Calculated properties

| formula | space group | method | remark | result | observed |
|---|---|---|---|---|---|
| cubic Cl2Eu | - | r2SCAN+rVV10 | - | calculated smallest direct gap 1.27 eV | - |
| Be2Li2Se3 | #166 | HSE06+D3 | - | calculated smallest direct gap 4.20 eV; density 3.81 g/cm^3; energy relative to competing phases 201 meV atom⁻¹ | - |
| LuO4P | #63 | hybrid DFT (HSE06) | - | calculated smallest direct gap 8.30 eV | LuO4P (I41/amd): optical gap = 8.6 eV (host exciton creation energy) |
| Ca2HSb | #63 | hybrid DFT (HSE06) | - | calculated smallest direct gap 1.90 eV; calculated band gap with SOC 1.45 eV; density 3.49 g/cm^3; energy relative to competing phases 24 meV atom⁻¹ | - |
| LuAl(BO3)2 | R-3 | PBE0 | - | calculated smallest direct gap 8.64 eV; density 5.58 g/cm^3 | - |
| Ca3OSn | #194 | hybrid DFT (HSE06) | - | calculated smallest direct gap 0.88 eV; density 3.63 g/cm^3; energy relative to competing phases 29 meV atom⁻¹ | - |
| Br3InSn | #161 | hybrid DFT (HSE06) | - | calculated smallest direct gap 3.42 eV | - |
| AuO3V | #12 | hybrid DFT (HSE06) | - | calculated smallest direct gap 1.67 eV | - |
| Cl3Sb | #161 | PBE+D3 | - | calculated smallest direct gap 2.65 eV | - |
| Br3CdNdO | #164 | r2SCAN+rVV10 | 4f levels left out | calculated smallest direct gap 3.71 eV | - |
| BeN2Sn | #33 | hybrid DFT (HSE06) | - | calculated smallest direct gap 2.56 eV | - |
| BiScKr2F6 | Fm-3m | hybrid DFT (HSE06) | - | calculated smallest direct gap 7.14 eV | - |
| Cl5InSn2 | #12 | hybrid DFT (HSE06) | - | calculated smallest direct gap 2.58 eV; calculated band gap with SOC 2.54 eV | - |
| Al2As2Cs2O7 | #44 | DFT (r2SCAN) | - | calculated smallest direct gap 4.15 eV | - |
| (NO)(ClF2) | Cm | hybrid DFT (HSE06) | - | calculated smallest direct gap 2.91 eV | - |
| K4Po3 | #186 | hybrid DFT (HSE06) | - | calculated smallest direct gap 1.20 eV | - |
| Al2B2EuO7 | #155 | DFT (r2SCAN) | - | calculated smallest direct gap 0.63 eV | - |
| ClInO | #59 | optB86b-vdW | - | calculated smallest direct gap 2.62 eV | - |
| AgI2K | #140 | hybrid DFT (HSE06) | - | calculated smallest direct gap 3.68 eV; calculated band gap with SOC 3.38 eV | - |
| TlGa2VSe6 | P1 | hybrid DFT (HSE06) | - | calculated smallest direct gap 1.65 eV | - |
| CsTl2Cl3 | P-3m1 | DFT (r2SCAN) | - | calculated smallest direct gap 3.89 eV | - |
| F6NaRb2Tl | #225 | hybrid DFT (HSE06) | - | calculated smallest direct gap 5.74 eV | - |
| BaPtSe | #198 | hybrid DFT (HSE06) | - | calculated smallest direct gap 1.31 eV; density 8.63 g/cm^3; energy relative to competing phases 300 meV atom⁻¹ | - |
| Ba2O3Pd | #71 | hybrid DFT (HSE06) | - | calculated smallest direct gap 2.13 eV | - |
| K4SSe | #141 | hybrid DFT (HSE06) | - | calculated smallest direct gap 3.13 eV | - |
| Sr3TiNb2O10 | Cmcm | DFT (PBEsol) | - | calculated smallest direct gap 1.87 eV | - |
| Br3Cl3Zr2 | #189 | r2SCAN+rVV10 | - | calculated smallest direct gap 0.58 eV | - |
| Cs2F6FeRb | #225 | r2SCAN+U | - | calculated smallest direct gap 4.97 eV | - |
| BaN2 | #12 | r2SCAN+D3 | - | calculated smallest direct gap 0.07 eV | - |
| Au2K4O | #139 | hybrid DFT (HSE06) | - | calculated smallest direct gap 1.64 eV | - |
| Cl3CsSn | #160 | r2SCAN+rVV10 | - | calculated smallest direct gap 1.37 eV | Cl3CsSn (Pm-3m): optical gap = 2.83 eV (at room temperature, by diffuse reflectance, on a powder) |
| SnO2 | C2/m | hybrid DFT (HSE06) | - | calculated smallest direct gap 3.26 eV | SnO2 (rutile, P42/mnm): band gap = 3.5 eV |